Simulation summary

With PET-OMAD-S (machine-learned potential), we obtain for CaPd2Sb in R-3m a V/N of 21.0 Å³ per atom.
With r2SCAN+rVV10, we obtain for Pb3Sn3Se4S2 in P1 an E_f of -0.52 eV per atom.
With HSE06+D3, we obtain for ordered BiBr2I0.5Cl0.5 in Cm a density of 4.897 g cm⁻³, a mean nearest-neighbour (NN) spacing of 2.837 Å, a lattice parameter a of 7.256 Å, a unit cell dimension b of 12.61 Å, a c-axis lattice parameter of 7.122 Å and an angle β between the conventional lattice vectors a and c of 110.5 deg.
Calculations on AlBAs2 in R3m (-3% uniaxial strain along [1-100], other dimensions held) with DFT (r2SCAN) (remark: without LO-TO splitting) yield an ω_max(Γ) of 648 cm-1.
Calculations on ordered Mg0.75Zn0.25O in P3m1 with LAK yield a calculated energy band gap of 2.87 eV.
Calculations on B2 PdAl in Pm-3m (+3.38% shear strain between [110] and [001]) with MEAM (force field) (remark: without LO-TO splitting) yield an ω_max(Γ) of 278 cm-1.
Calculations on TaSiSb in P4/nmm with DFT (PBEsol) yield an electronic DOS in a window of about ±0.2 eV centered on the Fermi energy of 0.223 states/eV per atom, a shear modulus (VRH average) of 103.7 GPa, an E_Hill of 253.2 GPa, a C11 of 258.6 GPa, a C12 of 99.84 GPa and a C13 of 89.10 GPa.
With DFT (LDA), we obtain for TaW3 in P4/mmm an electronic DOS in a window of about ±0.2 eV centered on the Fermi energy of 0.369 states/eV per atom and a mean Fermi velocity ⟨vF⟩ of 8.085 10⁵ m/s.
Calculations on Ni2AuCu in Cmmm with hybrid DFT (HSE06) (remark: doubtful; without LO-TO splitting) yield an ω_max(Γ) of 231 cm-1.
With HISS, we obtain for NbRh5 in Cmmm (-2.4% biaxial strain in the (001) plane) a calculated energy band gap of 0.00 eV.
With DFT (PBEsol), we obtain for ordered Ba2.5Sr0.5BPO3 in P-6m2 a bulk modulus B0 of 49 GPa.
Calculations on Sc3NbO in Pm-3m with MS-PBEl yield an electronic DOS in a window of about ±0.4 eV centered on the Fermi energy of 1.099 states/eV per atom.
With r2SCAN+SOC, we obtain for MgAl2SeSTe2 in P1 a V/N of 28.3 Å³ per atom.
Calculations on YSc3C2S2 in P3m1 with DFT (PBEsol) yield a V/N of 15.8 Å³ per atom.
With rev-vdW-DF2, we obtain for CaAgZnSi2 in I-4m2 an E_f of -0.32 eV per atom.
Calculations on TaNbPt in Fmmm with DFT (PBEsol) yield an electronic DOS in a window of about ±0.2 eV centered on the Fermi energy of 0.841 states/eV per atom, a shear modulus (VRH average) of 100.5 GPa, an E_Hill of 264.5 GPa, a direction-averaged Drude plasma frequency of 3.573 eV, a (ρλ)_avg over directions of 14.00 10⁻¹⁶ Ω m² and a Poisson's ratio νH in the Hill approximation of 0.317.
Calculations on Hg3S2Se in Imm2 with HISS yield a calculated minimum vertical band gap of 0.546 eV and a hole eff. mass (directional harmonic avg.) of 0.147 m0.
Calculations on Au2AsPSe8 in C2 with hybrid DFT (HSE06) yield a calculated energy band gap of 1.08 eV.
With PET-MAD-S 1.6 (machine-learned potential), we obtain for Sn5GeSi4C2 in Cm a softest optical mode frequency at q = 0 (negative if unstable) of 63.48 cm-1.
Calculations on NbRhGe in F-43m (+1.5% uniaxial strain along [110]) with DFT (r2SCAN) yield a V/N of 17.6 Å³ per atom.
With DFT (PBEsol), we obtain for ScBiS2 in C2/c an electronic DOS in a window of about ±0.2 eV centered on the Fermi energy of 0.134 states/eV per atom.
With HISS, we obtain for MnPt5 in Cmmm (-2% biaxial strain in the (010) plane) a V/N of 14.8 Å³ per atom.
Calculations on zinc orthosilicate phase III (-1% biaxial strain in the (010) plane) with DFT (PBEsol) yield a V/N of 12.3 Å³ per atom. When unstrained Zn2SiO4 (R-3) is measured, the volume is 12.46 Å³/atom (diffraction).
Calculations on ordered Ba0.25Sr0.75S in Cmmm with hybrid DFT (HSE06) yield a calculated energy band gap of 3.32 eV.
With DFT (r2SCAN), we obtain for ordered ScTa0.5Nb0.5Ge in P-4m2 an E_f of -0.70 eV per atom.
Calculations on Cd4Zn2STe5 in P3m1 with TASK yield a hole eff. mass (directional harmonic avg.) of 0.335 m0.
With DFT (PBEsol), we obtain for KLiTe in P63/mmc an E_f of -1.02 eV per atom.
Calculations on ScHBrI in R3m with HSE06+D3(BJ) yield a bulk modulus B0 of 37 GPa.
Calculations on ordered MgS0.8Te0.2 in I-4m2 with hybrid DFT (HSE06) yield a calculated energy band gap of 2.52 eV.
With PET-OMat-S (machine-learned potential), we obtain for CdHgMg4S6 in P3m1 a softest optical mode frequency at q = 0 (negative if unstable) of 27.48 cm-1.
With DFT (r2SCAN), we obtain for ZrVI6 in P-31m (remark: not the ground state) a maximum site-projected spin moment of 2.646 Bohr magnetons.
Calculations on GaAlBAs3 in P3m1 with DFT (r2SCAN) yield a hole eff. mass (directional harmonic avg.) of 0.172 m0.